Simulation summary

| Formula | Space group | Case | Theory | Remark | Result | experiment |
|---|---|---|---|---|---|---|
| CdPbBi2 | I-42d | - | GGA-PBEsol | without LO-TO splitting | top zone-centre optical mode 132 cm-1 | - |
| Li4AgCl5 | R-3m | - | GGA-PBEsol | - | lowest ω_opt(Γ) (< 0 if imaginary) 46.98 cm-1; direction-averaged optical dielectric constant 3.428; static refractive index n(0) averaged over directions 1.851; birefringence n∥ − n⊥ relative to the optic axis -0.006 | - |
| Li2TlAsO4 | I-42m | - | r²SCAN | - | enthalpy of formation -1.68 eV atom⁻¹ | - |
| wurtzite CdO | P63mc | - | rSCAN | - | theoretical minimum direct energy gap 0.155 eV | CdO (rock salt, Fm-3m): smallest direct gap 2.3 eV |
| wurtzite ZnS | P6_3mc | - | r²SCAN | - | a-axis length 3.806 angstrom; cell parameter along the c axis 6.246 angstrom; volumetric mass density 4.130 g/cm^3; mean nearest-neighbour (NN) spacing 2.334 angstrom; average distance from S to its 4 nearest neighbors 2.335 angstrom | a = 3.82, c = 6.26 Å (wurtzite 2H, synthetic), density 4.09 g/cm³ (wurtzite 2H, X-ray density) |
| Y2TaNbO8 | C2 | - | r²SCAN | - | enthalpy of formation -3.56 eV atom⁻¹ | - |
| Ti3Co2PtGe3 | R32 | - | SCAN+rVV10 | doubtful: it includes the strain energy of another functional's geometry | enthalpy of formation -0.74 eV atom⁻¹ | - |
| Li2ThGeSeS3 | Pm | - | HSE | - | theoretical E_gap 1.79 eV | - |
| Al4NP3 | R3m | - | optB88-vdW | - | elastic-constant Debye temperature TD 555.8 K | - |
| Rh2O3(II)-type In2O3 | - | +3% biaxial strain in the (010) plane | PET-OMat-S (machine-learned potential) | without LO-TO splitting | top zone-centre optical mode 541 cm-1 | unstrained In2O3 (cubic bixbyite, Ia-3): highest zone-centre phonon 628 cm⁻¹ (powder, 300 K, Raman scattering) |
| AuGaSe2 | P4_2/m | - | HSE | - | theoretical E_gap 3.13 eV | - |
| CoIr3Sb4S4 | R3 | - | r²SCAN | - | electron effective mass 0.50 m0 | - |
| ZrGeO4 | Cmmm | -1.5% biaxial strain in the (001) plane | GGA-PBEsol | - | strain energy 5.994 meV per atom; half-trace of the in-plane stress tensor (compression negative) -5.840 GPa | - |
| Sc2AsO2 | I4/mmm | - | r²SCAN | - | lowest ω_opt(Γ) (< 0 if imaginary) 47.42 cm-1 | - |
| Th4N4BrF3 | I4mm | - | r²SCAN | doubtful | hole eff. mass (directional harmonic avg.) 1.180 m0 | - |
| Cu2HgSiSTe2Se | Cm | - | r2SCAN+rVV10 | - | volume per atom 24.0 Å3/atom | - |
| NbPd2Al | P4/mmm | - | r²SCAN | - | enthalpy of formation -0.63 eV atom⁻¹ | - |
| CaTi2S5 | C2 | - | MACE-MPA-0 (machine-learned potential) | - | volume per atom 21.8 Å3/atom | - |
| Mo2CuB2 | Immm | - | HSE | doubtful: it includes the strain energy of another functional's geometry | enthalpy of formation -0.26 eV atom⁻¹ | - |
| PbGe3Si6 | Imm2 | - | HSEsol | - | theoretical E_gap 0.30 eV | - |
| β-BeO | - | - | TM | - | volume per atom 7.2 Å3/atom | volume 6.97 Å³/atom (diffraction) |
| HfNb5Pd2 | Immm | -1% biaxial strain in the (100) plane | r²SCAN | - | longest Pd–neighbour distance in the first coordination sphere 3.069 angstrom; perpendicular strain ε⊥ along the (100) normal 1.642 % | - |
| cinnabar CdTe | P3_121 | +2.4% biaxial strain in the (10-10) plane, other dimensions held | Stillinger-Weber (force field) | - | strain energy 6.880 meV per atom; half-trace of the in-plane stress tensor (compression negative) 1.413 GPa | - |
| Au2CuIn | I4/mmm | - | r²SCAN | - | lowest ω_opt(Γ) (< 0 if imaginary) 64.86 cm-1 | - |